First-principles data

- MgI2 (space group P3m1), substitutional Se impurity at the I site (Se_I) (site 3 of 6), 1 in every 24 substituted: TPSSh calculated largest energy gap near the Fermi level 2.924 eV, calculated energy of the lowest unoccupied state relative to the highest occupied state 1.070 eV, net spin magnetization integrated over the cell 1 Bohr magnetons, largest local spin magnetic moment μ_spin 0.455 Bohr magnetons
- CdBr2, atomically thin sheet: hybrid DFT (HSE06) calculated largest energy gap near the Fermi level 4.534 eV, calculated energy of the lowest unoccupied state relative to the highest occupied state 4.534 eV
- InPO4 (space group I41/amd), Ge substituting for In, 1 in 6: DD-RSH-CAM (remark: doubtful) calculated largest energy gap near the Fermi level 2.797 eV; vs experimental value: undoped InPO4 (orthorhombic, Cmcm): band gap 4.5 eV
- WCaO4 (space group C2/c), neutral W-site vacancy (V_W), 24 atoms per supercell: DFT (r2SCAN) calculated largest energy gap near the Fermi level 2.623 eV, calculated energy of the lowest unoccupied state relative to the highest occupied state 0.920 eV
- Sn4ZrS2Se8 (space group P3m1), neutral antisite Se on the Sn sublattice (Se_Sn) (site 1 of 4), 45 atoms per supercell: HSE06+D3(BJ) calculated largest energy gap near the Fermi level 1.015 eV, calculated energy of the lowest unoccupied state relative to the highest occupied state 1.015 eV
- ordered GeS0.125Se0.875 (space group Pm), substitutional Ga impurity at the Ge site (Ga_Ge) (site 4 of 6), with 12.5% gallium: mTASK calculated largest energy gap near the Fermi level 1.049 eV, calculated energy of the lowest unoccupied state relative to the highest occupied state 0.000 eV
- Mg3BN3 (space group P63/mmc), substitutional Pb impurity at the Mg site (Pb_Mg) (4-fold site), 1 in every 18 substituted: DFT (PBEsol) calculated largest energy gap near the Fermi level 1.132 eV, calculated energy of the lowest unoccupied state relative to the highest occupied state 1.132 eV
- CrSbSe3 (space group Pnma), substitutional Zn impurity at the Cr site (Zn_Cr), 1 in every 8 substituted: r²SCAN+rVV10 calculated largest energy gap near the Fermi level 0.900 eV, calculated energy of the lowest unoccupied state relative to the highest occupied state 0.000 eV; vs experimental value: undoped CrSbSe3 (Pnma): band gap 0.7 eV (polycrystal, resistivity against temperature)
- SnKF3 (space group P21/m): DFT (r2SCAN) calculated largest energy gap near the Fermi level 3.889 eV, calculated energy of the lowest unoccupied state relative to the highest occupied state 3.889 eV
- InAlPAs (space group I212121), neutral P vacancy, 32-atom cell: DFT (r2SCAN) (remark: doubtful: the moment doesn't fit the electron count, so bands are partly filled on this k-mesh) calculated largest energy gap near the Fermi level 0.577 eV, calculated energy of the lowest unoccupied state relative to the highest occupied state 0.000 eV
- Ga7PAs6 (space group Cm), neutral Ga-site vacancy (V_Ga) (site 6 of 7), 42 atoms per supercell: DD-PBE0 calculated largest energy gap near the Fermi level 0.514 eV, largest local spin magnetic moment μ_spin 0.250 Bohr magnetons
- ThCs2H2S4 (space group P-1), substitutional Se impurity at the S site (Se_S) (next to 2 Th), 1 in every 16 substituted: hybrid DFT (HSE06) (remark: doubtful: the cell isn't fully relaxed) calculated largest energy gap near the Fermi level 3.454 eV, calculated energy of the lowest unoccupied state relative to the highest occupied state 3.454 eV
- In3Ga2As5 (space group C2): hybrid DFT (HSE06) calculated largest energy gap near the Fermi level 0.686 eV, calculated energy of the lowest unoccupied state relative to the highest occupied state 0.686 eV
- tetragonal Na3SbS4 (space group P-421c): DFT (LDA) calculated largest energy gap near the Fermi level 1.889 eV, calculated energy of the lowest unoccupied state relative to the highest occupied state 1.889 eV
- Al2AuAgO4 (space group P-6m2): B1WC calculated largest energy gap near the Fermi level 1.566 eV, calculated energy of the lowest unoccupied state relative to the highest occupied state 1.566 eV
- CsAuH3 (space group I4/mmm), Sr substituting for Cs, 1 in 6: hybrid DFT (HSE06) calculated largest energy gap near the Fermi level 2.460 eV, calculated energy of the lowest unoccupied state relative to the highest occupied state 0.000 eV